Compound, Symmetry, Case, Theory, Remark, Volume [Å³ per atom], expt.
orthorhombic PtPdZn2, Pmmm, +2% (001) biaxial strain, PBEsol, -, 14.2, -
B2 AuTi, -, -, PBE, -, 17.5, volume = 17.23 Å³/atom (diffraction)
cubic MgTlH3, Pm-3m, +2% (110) biaxial strain, PBE, -, 13.6, -
orthorhombic silicon(IV) oxide, Imma, -0.8% (100) biaxial strain, Tersoff (force field), -, 19.5, unstrained SiO2 (P3221): volume = 12.55 Å³/atom (diffraction)
cubic perovskite calcium titanium trioxide, -, -, r2SCAN, -, 11.4, CaTiO3 (Pnma): volume = 11.17 Å³/atom (diffraction)
trigonal zirconium(IV) selenide, P-3m1, -, LDA, -, 23.8, -
rhombohedral Cr3NiO6, R3, -, PBE, not the ground state, 9.8, -
Nb4CP3, Pmmm, at 15 GPa, PET-MAD-S 1.6 (machine-learned potential), -, 14.1, -
trigonal ordered ZrS1.5Te0.5, P3m1, -, vdW-DF-C09, -, 23.9, -
orthorhombic PdNiSi2, Pmn21, -, LDA, -, 13.0, -
HfTaC2, R-3m, -, rSCAN, -, 11.7, -
hexagonal Cd3Al2Ge3C2, P-6m2, external pressure of 3 GPa, PBEsol, -, 17.9, -